DFT results

compound	symmetry	case	functional	remark	result	experiment
SiO2	C2	-	non-SCC DFTB (tight binding)	-	volume 16.2 A^3/atom	SiO2 (P3221): volume = 12.58 Å³/atom (298 K, diffraction)
Fe7Co3PdNi3	P4mm, #99	-	r2SCAN-L	-	net magnetization 1.87 μB per atom	-
HfVSn2S8	P3m1	+1% biaxial strain in the (0001) plane	r2SCAN+D3(BJ)	-	DOS within ~0.4 eV of EF 0.231 states/eV per atom; spin polarization near the Fermi level 87.32 %; largest on-site spin moment 1.387 μ_B; E_strain 1.708 meV atom⁻¹; average in-plane stress (σxx + σyy)/2 (tensile > 0) 1.324 GPa	-
CuPN2	I-42d, #122	under biaxial strain of -2.4% in the (001) plane	DFT-PBEsol	-	volume 9.3 A^3/atom	-
elpasolite Cs2NaYbCl6	-	+2.4% biaxial strain parallel to (001), zero out-of-plane strain	SOGGA11-X	4f levels left out	theoretical bandgap energy 8.14 eV	Cs2NaYbCl6 (Fm-3m): optical gap = 4.12 eV (nanostructure, UV-vis absorption)
Nb2Co5NiAl4	I4/mmm, #139	-	OFR2	-	volume 12.1 A^3/atom	-
Mo4GaC2P	P-6m2, #187	-	PBEsol+DMFT	-	max. long-lived d moment (PM state) 0.114 μ_B; largest instantaneous d-shell moment m_inst 1.754 μ_B; quasiparticle mass enhancement 1.111	-
cubic double perovskite Ba2ScTaO6	-	-	hybrid DFT (HSE06)	-	theoretical bandgap energy 4.67 eV	band gap = 4.66 eV (powder, diffuse reflectance)
Mg2Cd8S6TeSe3	Pm	at 6 GPa	hybrid DFT (HSE06)	-	theoretical bandgap energy 1.94 eV	-
ZnTiGa2	P4/mmm, #123	-	optB88-vdW	-	ΔHf -0.35 eV/atom	-
Ca2PdGa3	Fmmm, #69	-	DFT-PBEsol	-	theoretical bandgap energy 0.00 eV	-
Fe4CoIn2	R-3m, #166	-	DFT (r2SCAN)	doubtful: it includes the strain energy of another functional's geometry	ΔHf 0.12 eV/atom	-
MgZnSn2P4O16	C2/m, #12	-	SevenNet-0 (machine-learned potential)	-	ΔHf -2.12 eV/atom	-
Sc3AuGa3Ge2	P-62m	on the lattice of Sc3NiGa3Ge2	HSE12s	-	DOS within ~0.2 eV of EF 0.425 states/eV per atom	-
Ti4CoGa3	P4/mmm, #123	-	PBEsol+DMFT	-	max. long-lived d moment (PM state) 0.279 μ_B; largest instantaneous d-shell moment m_inst 1.653 μ_B; quasiparticle mass enhancement 1.317	-
güggenite (MgCu2O3)	-	-	DFT (r2SCAN)	-	cell length a 4.025 Å; lattice parameter b 9.337 Å; cell length c 3.166 Å; D_calc 5.567 g/cm3; average nearest-neighbor distance 1.935 Å	a = 4, b = 9.35, c = 3.19 Å (diffraction, on the paper's own axes)
Ag2BiSbO4	C2	on the lattice of K2BiSbO4	DFT-PBEsol	doubtful	static εr 11.6	-
Sc6Cu2Ga3Sn	I4mm	-	DFT (r2SCAN)	-	DOS within ~0.4 eV of EF 0.643 states/eV per atom	-
Hg3SnSe3Te	Amm2	-	r2SCAN+rVV10	doubtful: it includes the strain energy of another functional's geometry	ΔHf -0.20 eV/atom	-
Ti3MoAl2	Cmmm, #65	cell parameters taken from Ti3MoGa2	DFT-PBEsol	-	Debye temperature from elastic constants 455.2 K	-
Mo3Se4Te2	P3m1	at 3 GPa	evGW0@r2SCAN	-	theoretical direct gap Eg,dir 1.232 eV	-
Y2Pt3Pd3	Pmmm, #47	cell parameters taken from Sc2Pt3Pd3	DFT (r2SCAN)	-	average nearest-neighbor distance 2.809 Å; average distance from the Y site to its 12 nearest neighbors 2.816 Å	-
Ca2LaNbO6	C2/m, #12	-	WC	-	theoretical direct gap Eg,dir 3.277 eV	-
Ti5Mo4	P-3m1	-	DFT (LDA)	-	DOS within ~0.2 eV of EF 1.195 states/eV per atom	-